DFT results

Formula  Symmetry  expt.  Functional  Atomic volume [Å^3/atom]
SnGeSe2  P21/m  -  r2SCAN+rVV10  25
C11H9N3O  P-1  volume = 9.57 Å³/atom (120 K, diffraction)  r2SCAN+rVV10  9
PdPt2Be3  P-3m1  -  DFT-r2SCAN  11
Ta5Mo2  C2/m  -  DFT-r2SCAN  17
Y6Pt13Al4  Im-3m, no. 229  volume = 18.30 Å³/atom (293 K, diffraction)  DFT-r2SCAN  19
Sc2Rh2In  Immm, no. 71  -  DFT-r2SCAN  19
Ca4MgB3N6  Im-3m  -  DFT-r2SCAN  13
Ba6Pt3Sb  P21/m  -  DFT-r2SCAN  39
Ir2Ga9  Pc, no. 7  volume = 16.48 Å³/atom (diffraction)  DFT-r2SCAN  16
NaAgAl2Te4  I-4, no. 82  -  r2SCAN+rVV10  32
MnNi3  I4/mmm, no. 139  MnNi3 (Pm-3m): volume = 11.60 Å³/atom (diffraction)  DFT-r2SCAN  11
Ti6MoBi2  P-62m, no. 189  -  DFT-r2SCAN  19
Y3CoAl3Si2  P-62m, no. 189  -  DFT-r2SCAN  19
Cs4KTl3Br8  R-3m, no. 166  -  r2SCAN+rVV10  41
LiTaO3  P4mm, no. 99  LiTaO3 (R3c): volume = 10.57 Å³/atom (293 K, diffraction)  DFT-r2SCAN  12
C6H8ClNO2  P21/c, no. 14  volume = 10.25 Å³/atom (291 K, diffraction)  r2SCAN+rVV10  10